Simulation summary

Formula  Space group  System  expt.  Theory  Remark  Result
Ti₂Rh  I4/mcm, tetragonal  -  -  DFT (r2SCAN)  -  E_form -0.48 eV/atom
PbSi₃C₄  R3m, rhombohedral  on the lattice of GeSi3C4  -  GFN1-xTB (tight binding)  doubtful: it relaxed to a cell whose proportions differ from the given one's by over 8%  density of states within about 0.2 eV of the Fermi energy 0.456 states/eV per atom
monoclinic HfO₂  -  -1.5% biaxial strain in the (100) plane  -  DFT-PBEsol  doubtful  hole effective mass (harmonic mean over directions) 2.529 m₀
Ga₂NP  Cm, monoclinic  +0.5% uniaxial strain along [001]  -  LAK  -  calculated minimum direct energy gap 0.448 eV
thortveitite-type In₂Ge₂O₇  -  at 5 GPa  In2Ge2O7 (C2/m) at ambient pressure: band gap 4.43 eV  HSE06@PBE  -  calculated minimum direct energy gap 4.041 eV
Pb₃ZrTi₂O₉  Pmm2, orthorhombic  +2% biaxial strain in the (001) plane, other dimensions held  -  GLLB-SC  -  calculated minimum direct energy gap 3.825 eV
high tridymite (SiO₂)  -  -2.4% uniaxial strain along [11-20]  -  PET-OMAD-S (machine-learned potential)  -  ΔE vs. the undeformed cell 4.447 meV per atom; stress along the uniaxial loading direction (positive for tension) -3.463 GPa
ordered Sn₀.₁₂₅Si₀.₈₇₅  Cm, monoclinic  -  -  PET-OMAD-S (machine-learned potential)  -  E_form 0.07 eV/atom
ZnI₂O₆  P2₁, monoclinic  +1.5% biaxial strain in the (001) plane  -  AM05  doubtful: it relaxed to a cell whose proportions differ from the given one's by over 8%  ΔE vs. the undeformed cell 1.473 meV per atom; mean biaxial stress (tension positive) 1.032 GPa
Be₂Ir₄GaAl  R-3m, rhombohedral  -  -  DFT-PBEsol  -  E_form -0.63 eV/atom
rock salt AlN  -  -4.5% biaxial strain in the (110) plane  unstrained AlN (P63mc): volume 10.43 Å³/atom (diffraction)  MEAM (force field)  -  average volume per atom 7.9 Å^3/atom
Y₂InGaO₆  P-6m2, hexagonal  -  -  DFT-PBEsol  -  average volume per atom 13.1 Å^3/atom
B₂NP  P3m1, trigonal  at 2 GPa  -  rev-vdW-DF2  doubtful: the average over energy may be far from the value at the Fermi level itself, and can even change the other way  density of states within about 0.4 eV of the Fermi energy 0.234 states/eV per atom
Mn2NiCo  C2/m  at 7.5 GPa  -  DFT (LDA)  -  density of states within about 0.2 eV of the Fermi energy 1.481 states/eV per atom; average Fermi velocity 2.665 10⁵ m/s
Fe₃Co₂Mn  P-3m1, trigonal  +2% biaxial strain in the (10-10) plane, other dimensions held  -  MEAM (force field)  -  ΔE vs. the undeformed cell 12.73 meV per atom; mean biaxial stress (tension positive) 8.258 GPa
w-InN  -  -  C12 104 GPa (298 K); InN (P63mc): C11 225 GPa (film, grazing-incidence inelastic x-ray scattering), C13 108 GPa (film, grazing-incidence inelastic x-ray scattering), C33 265 GPa (film, grazing-incidence inelastic x-ray scattering)  PET-MAD-S 1.6 (machine-learned potential)  -  Voigt–Reuss–Hill shear modulus 54.51 GPa; Young's modulus (Voigt–Reuss–Hill average) 144.7 GPa; C11 220.2 GPa; C12 111.6 GPa; C13 91.65 GPa; C33 223.9 GPa